Computed values

When CsCl-type LiAg (Pm-3m) is calculated with LDA, the density of states N(E) averaged over approximately E_F ± 0.2 eV is 0.296 states/eV per atom and the ⟨v_F⟩ is 10.14 10⁵ m/s.
When white tin (Sn) is calculated with GGA-PBE, the density of states N(E) averaged over approximately E_F ± 0.2 eV is 0.505 states/eV per atom, the ⟨v_F⟩ is 12.30 10⁵ m/s, the direction-averaged Drude plasma frequency is 8.805 eV, the bare in-plane plasma frequency ω_p,ab is 9.120 eV, the c-axis Drude plasma frequency is 8.139 eV and the orientationally averaged ρλ figure of merit is 8.666 10⁻¹⁶ Ω m².
We ran r2SCAN+rVV10 on ZnCu2Zr (Fm-3m) and found that its density of states N(E) averaged over approximately E_F ± 0.2 eV is 0.307 states/eV per atom and its ⟨v_F⟩ is 5.950 10⁵ m/s.
When α-Zr (P63/mmc) is calculated with GGA-PBE, the density of states N(E) averaged over approximately E_F ± 0.2 eV is 1.016 states/eV per atom, the ⟨v_F⟩ is 2.910 10⁵ m/s, the Hill-averaged shear modulus G_H is 33.94 GPa, the Young's modulus E in the Hill approximation is 90.87 GPa, the second-order elastic constant C11 is 143.7 GPa and the second-order elastic constant C12 is 64.97 GPa. In the lab, it shows a shear modulus of 34.8 GPa, a Young's modulus of 96 GPa (hcp), a C11 of 143.4 GPa (single crystal, ultrasonic) and a C12 of 73.04 GPa (α (hcp), single crystal, 298 K, adiabatic).
When γ-AlTi ((001) in-plane biaxial strain of +3%) is calculated with GGA-PBEsol, the density of states N(E) averaged over approximately E_F ± 0.2 eV is 0.925 states/eV per atom, the ⟨v_F⟩ is 3.626 10⁵ m/s, the direction-averaged Drude plasma frequency is 4.760 eV, the bare in-plane plasma frequency ω_p,ab is 4.961 eV, the c-axis Drude plasma frequency is 4.329 eV and the orientationally averaged ρλ figure of merit is 8.886 10⁻¹⁶ Ω m².
When hcp Y (P63/mmc) is calculated with GGA-PBEsol, the density of states N(E) averaged over approximately E_F ± 0.2 eV is 1.947 states/eV per atom, the ⟨v_F⟩ is 2.589 10⁵ m/s, the direction-averaged Drude plasma frequency is 4.121 eV, the bare in-plane plasma frequency ω_p,ab is 3.478 eV, the c-axis Drude plasma frequency is 5.173 eV and the orientationally averaged ρλ figure of merit is 9.939 10⁻¹⁶ Ω m².
When B2 AlRu ((111) in-plane biaxial strain of -1.5%) is calculated with GGA-PBE, the density of states N(E) averaged over approximately E_F ± 0.2 eV is 0.790 states/eV per atom, the ⟨v_F⟩ is 5.556 10⁵ m/s, the direction-averaged Drude plasma frequency is 7.851 eV, the bare in-plane plasma frequency ω_p,ab is 7.911 eV, the c-axis Drude plasma frequency is 7.730 eV and the orientationally averaged ρλ figure of merit is 5.518 10⁻¹⁶ Ω m².
We ran r²SCAN on Nb2CS MAX phase (P63/mmc) and found that its density of states N(E) averaged over approximately E_F ± 0.2 eV is 0.427 states/eV per atom.
When Ni2CuSi (Fm-3m) (keeping the LiNi2Si lattice) is calculated with LDA (VWN), the density of states N(E) averaged over approximately E_F ± 0.2 eV is 0.490 states/eV per atom, the ⟨v_F⟩ is 6.305 10⁵ m/s and the maximum site-projected spin moment is 0.000 Bohr magnetons.
When hcp Sr (P63/mmc) is calculated with GGA-PBEsol, the density of states N(E) averaged over approximately E_F ± 0.2 eV is 1.340 states/eV per atom, the ⟨v_F⟩ is 2.519 10⁵ m/s, the direction-averaged Drude plasma frequency is 2.019 eV, the bare in-plane plasma frequency ω_p,ab is 1.878 eV, the c-axis Drude plasma frequency is 2.274 eV and the orientationally averaged ρλ figure of merit is 32.26 10⁻¹⁶ Ω m².
We ran WC on rock salt YS (Fm-3m) and found that its density of states N(E) averaged over approximately E_F ± 0.2 eV is 0.444 states/eV per atom, its ⟨v_F⟩ is 8.933 10⁵ m/s, its direction-averaged Drude plasma frequency is 6.969 eV and its orientationally averaged ρλ figure of merit is 9.697 10⁻¹⁶ Ω m².
When GaTi2 (P63/mmc) ((0001) in-plane biaxial strain of -4.5%) is calculated with vdW-DF-C09, the density of states N(E) averaged over approximately E_F ± 0.2 eV is 0.930 states/eV per atom, the elastic strain energy is 64.62 meV/atom and the direction-averaged in-plane stress σ_ip (positive for tension) is -16.62 GPa.
We ran RPBE on NiAl2 (P-3m1) and found that its density of states N(E) averaged over approximately E_F ± 0.2 eV is 0.430 states/eV per atom and its ⟨v_F⟩ is 5.714 10⁵ m/s.
When PtCu2Ti (Fm-3m) is calculated with LDA, the density of states N(E) averaged over approximately E_F ± 0.2 eV is 1.107 states/eV per atom and the ⟨v_F⟩ is 2.900 10⁵ m/s.
When cubic V3Si is calculated with GGA-PBEsol, the density of states N(E) averaged over approximately E_F ± 0.2 eV is 1.520 states/eV per atom, the Hill-averaged shear modulus G_H is 35.09 GPa, the Young's modulus E in the Hill approximation is 99.67 GPa, the second-order elastic constant C11 is 231.3 GPa, the second-order elastic constant C12 is 197.1 GPa and the second-order elastic constant C44 is 56.52 GPa. In experiments on it, the Young's modulus is 213 GPa (ultrasonic), the C11 is 233.6 GPa (single crystal, 77 K, ultrasonic), the C12 is 151 GPa (A15, single crystal, 77 K) and the C44 is 81 GPa (300 K).
We ran r²SCAN on B2 AlCo (+2% [001] uniaxial strain) and found that its density of states N(E) averaged over approximately E_F ± 0.2 eV is 0.372 states/eV per atom, its direction-averaged Drude plasma frequency is 3.800 eV, its bare in-plane plasma frequency ω_p,ab is 3.712 eV, its c-axis Drude plasma frequency is 3.972 eV, its orientationally averaged ρλ figure of merit is 19.26 10⁻¹⁶ Ω m² and its ab-plane ρ × λ is 21.55 10⁻¹⁶ Ω m².
We ran GGA-PBEsol on TiTa3C2 (P3m1) and found that its density of states N(E) averaged over approximately E_F ± 0.2 eV is 0.593 states/eV per atom, its direction-averaged Drude plasma frequency is 3.228 eV, its bare in-plane plasma frequency ω_p,ab is 3.234 eV, its c-axis Drude plasma frequency is 3.215 eV, its orientationally averaged ρλ figure of merit is 13.91 10⁻¹⁶ Ω m² and its ab-plane ρ × λ is 14.24 10⁻¹⁶ Ω m².
When B2 LaMg (Pm-3m) is calculated with r²SCAN, the density of states N(E) averaged over approximately E_F ± 0.2 eV is 1.032 states/eV per atom, the ⟨v_F⟩ is 3.539 10⁵ m/s, the direction-averaged Drude plasma frequency is 3.594 eV and the orientationally averaged ρλ figure of merit is 15.88 10⁻¹⁶ Ω m².
When AuIn2 (Fm-3m) (+1% uniaxial strain along [001]) is calculated with PBE+D3(BJ), the density of states N(E) averaged over approximately E_F ± 0.2 eV is 0.348 states/eV per atom, the ⟨v_F⟩ is 11.42 10⁵ m/s, the elastic strain energy is 0.181 meV/atom and the stress along the uniaxial loading direction (positive for tension) is 0.407 GPa.
We ran GGA-PBEsol on fcc Al ((001) in-plane biaxial strain of -1.5%) and found that its density of states N(E) averaged over approximately E_F ± 0.2 eV is 0.383 states/eV per atom, its ⟨v_F⟩ is 14.91 10⁵ m/s, its direction-averaged Drude plasma frequency is 12.41 eV, its bare in-plane plasma frequency ω_p,ab is 12.31 eV, its c-axis Drude plasma frequency is 12.61 eV and its orientationally averaged ρλ figure of merit is 5.063 10⁻¹⁶ Ω m². When unstrained Al (Fm-3m) is measured, the plasma energy is 15.1 eV (Drude plasma energy), the plasma energy is 14.8 eV, the plasma energy is 14.76 eV (Drude parameter) and the product of resistivity and mean free path is 7.6 10⁻¹⁶ Ω m² (single crystal, by Fuchs' model, residual resistivity against thickness).
We ran r²SCAN on Ti2HfN3 (I4/mmm) and found that its density of states N(E) averaged over approximately E_F ± 0.2 eV is 0.358 states/eV per atom, its Hill-averaged shear modulus G_H is 180.7 GPa, its Young's modulus E in the Hill approximation is 445.5 GPa, its second-order elastic constant C11 is 538.9 GPa, its second-order elastic constant C12 is 202.8 GPa and its second-order elastic constant C13 is 120.8 GPa.
When WMoN2 (P-6m2) is calculated with GGA-PBEsol, the density of states N(E) averaged over approximately E_F ± 0.2 eV is 0.514 states/eV per atom, the ⟨v_F⟩ is 6.389 10⁵ m/s, the direction-averaged Drude plasma frequency is 7.817 eV, the bare in-plane plasma frequency ω_p,ab is 7.393 eV, the c-axis Drude plasma frequency is 8.602 eV and the orientationally averaged ρλ figure of merit is 5.514 10⁻¹⁶ Ω m².
We ran GGA-PBEsol on Cr3Si-type V3Ge (keeping the V3Si lattice) and found that its density of states N(E) averaged over approximately E_F ± 0.2 eV is 1.470 states/eV per atom and its maximum site-projected spin moment is 0.000 Bohr magnetons.
When RuNi (R-3m) (keeping the NiCu lattice) is calculated with GGA-PBEsol, the density of states N(E) averaged over approximately E_F ± 0.2 eV is 1.109 states/eV per atom, the ⟨v_F⟩ is 4.153 10⁵ m/s, the maximum site-projected spin moment is 0.000 Bohr magnetons, the direction-averaged Drude plasma frequency is 8.358 eV, the bare in-plane plasma frequency ω_p,ab is 8.850 eV and the c-axis Drude plasma frequency is 7.274 eV.
When AlIrRhTi (P4mm) is calculated with GGA-PBE, the density of states N(E) averaged over approximately E_F ± 0.2 eV is 0.801 states/eV per atom and the ⟨v_F⟩ is 3.013 10⁵ m/s.
We ran r²SCAN on niccolite (NiAs) ((0001) in-plane biaxial strain of -1%) and found that its density of states N(E) averaged over approximately E_F ± 0.2 eV is 0.476 states/eV per atom, its elastic strain energy is 2.377 meV/atom and its direction-averaged in-plane stress σ_ip (positive for tension) is -2.737 GPa.
When LuAuGe (P63mc) is calculated with GGA-PBEsol (remark: doubtful), the density of states N(E) averaged over approximately E_F ± 0.2 eV is 0.141 states/eV per atom.
When Ge5C (I-4m2) is calculated with GGA-PBEsol, the density of states N(E) averaged over approximately E_F ± 0.2 eV is 0.112 states/eV per atom, the Hill-averaged shear modulus G_H is 54.08 GPa, the Young's modulus E in the Hill approximation is 134.4 GPa, the second-order elastic constant C11 is 154.2 GPa, the second-order elastic constant C12 is 49.69 GPa and the second-order elastic constant C13 is 56.84 GPa.
We ran LDA on AuRu (P-6m2) and found that its density of states N(E) averaged over approximately E_F ± 0.2 eV is 1.454 states/eV per atom and its ⟨v_F⟩ is 3.373 10⁵ m/s.
When W2Nb (I4/mmm) is calculated with WC, the density of states N(E) averaged over approximately E_F ± 0.2 eV is 0.393 states/eV per atom and the ⟨v_F⟩ is 8.392 10⁵ m/s.
We ran PW91 on HfZrCN (P3m1) and found that its density of states N(E) averaged over approximately E_F ± 0.2 eV is 0.317 states/eV per atom and its ⟨v_F⟩ is 5.089 10⁵ m/s.
We ran LDA on Hf2Ge (I4/mcm) and found that its density of states N(E) averaged over approximately E_F ± 0.2 eV is 0.397 states/eV per atom.